{"compound": "SiSSe", "space_group": "No. 46", "system": "at 8 GPa", "method": "HSE06+D3", "remark": "without LO-TO splitting", "highest phonon wavenumber at q = 0 (without LO–TO splitting) [1/cm]": 623}
{"compound": "CsRbCaThSe4", "space_group": "No. 10", "method": "PBEsol", "bulk modulus [GPa]": 35}
{"compound": "LaTi2SnC", "space_group": "P4/mmm", "method": "SCAN+rVV10", "DOS spin polarization near EF [%]": 38.22, "largest atomic spin magnetic moment [μ_B]": 0.903}
{"compound": "V2S3", "space_group": "No. 167", "method": "PBEsol", "mean atomic volume [Å³ per atom]": 15.0}
{"compound": "ordered Sn0.3Si0.7", "space_group": "No. 160", "method": "HSE06", "heat of formation [eV/atom]": 0.14}
{"compound": "AgMg2GaO4", "space_group": "No. 121", "system": "+3.38% shear strain between [001] and [100]", "method": "SOGGA", "remark": "without LO-TO splitting", "highest phonon wavenumber at q = 0 (without LO–TO splitting) [1/cm]": 631}
{"compound": "NaMnCl3", "space_group": "No. 148", "system": "+1.5% biaxial strain in the (11-20) plane", "method": "PBEsol", "net magnetization [μ_B/atom]": 1.00}
{"compound": "VB2", "space_group": "No. 166", "method": "r2SCAN", "mean atomic volume [Å³ per atom]": 8.3, "expt.": "VB2 (P6/mmm): volume = 7.93 Å³/atom (295 K, diffraction)"}
{"compound": "Ga4InAl2N7", "space_group": "No. 160", "method": "r2SCAN", "remark": "doubtful", "hole conductivity effective mass (directional harmonic mean) [m_e]": 0.802}
{"compound": "ZrTe", "space_group": "No. 129", "system": "+2.4% biaxial strain in the (001) plane, other dimensions held", "method": "LDA", "remark": "doubtful", "lowest zone-centre optic mode frequency (negative when imaginary) [1/cm]": 43.80}
{"compound": "Ag2HgGeTe4", "space_group": "No. 82", "system": "+1.5% biaxial strain in the (001) plane, other dimensions held", "method": "r2SCAN", "lowest zone-centre optic mode frequency (negative when imaginary) [1/cm]": 23.15}
{"compound": "Cs2ZnO2", "space_group": "No. 72", "method": "SevenNet-0 (machine-learned potential)", "isotropic shear modulus μ (Hill approximation) [GPa]": 6.97, "aggregate Young's modulus Y (VRH) [GPa]": 18.93, "νH": 0.358, "vL (polycrystal) [km/s]": 2.481, "aggregate shear-wave velocity VS [km/s]": 1.167, "elastic Debye temperature θD [K]": 136.4}
{"compound": "HfTaPt10", "space_group": "No. 12", "method": "MS0", "density of states within about 0.4 eV of the Fermi energy [states/eV per atom]": 0.745}
{"compound": "Mg2Bi2S4BrCl", "space_group": "No. 8", "method": "B3LYP+SOC", "theoretical band-gap energy [eV]": 2.86}
{"compound": "NaLiO", "space_group": "No. 65", "method": "BEEF-vdW", "remark": "doubtful: the cell and its end members may not have kept one structure", "formation energy referenced to the P42/mnm phases of Li2O and Na2O [meV/atom]": 40.07}
{"compound": "IrWO4", "space_group": "No. 109", "method": "optB86b-vdW", "density of states within about 0.4 eV of the Fermi energy [states/eV per atom]": 0.458}
{"compound": "NbMo4", "space_group": "No. 166", "method": "r2SCAN", "lowest zone-centre optic mode frequency (negative when imaginary) [1/cm]": 207.5}
{"compound": "L10 FePt", "system": "at 6 GPa", "method": "r2SCAN", "lowest zone-centre optic mode frequency (negative when imaginary) [1/cm]": 172.0}
{"compound": "MgCdZn2S4", "space_group": "No. 82", "method": "PBEsol", "heat of formation [eV/atom]": -0.92}
{"compound": "ordered Sn1.5Si1.5Pb", "space_group": "No. 38", "system": "at 2 GPa", "method": "LDA", "mean atomic volume [Å³ per atom]": 28.3}
{"compound": "Cd2SiGePSbAs2", "space_group": "No. 1", "method": "GLLB-SC", "hole conductivity effective mass (directional harmonic mean) [m_e]": 0.104}
{"compound": "Ca4Pd", "space_group": "No. 221", "method": "LAK", "heat of formation [eV/atom]": -0.26}
{"compound": "RuPdP", "space_group": "No. 216", "method": "BLYP", "heat of formation [eV/atom]": -0.33}
{"compound": "MgZn2S3", "space_group": "No. 156", "system": "at 0.5 GPa", "method": "HSE06+BSE", "BSE refractive index at 589 nm": 2.472}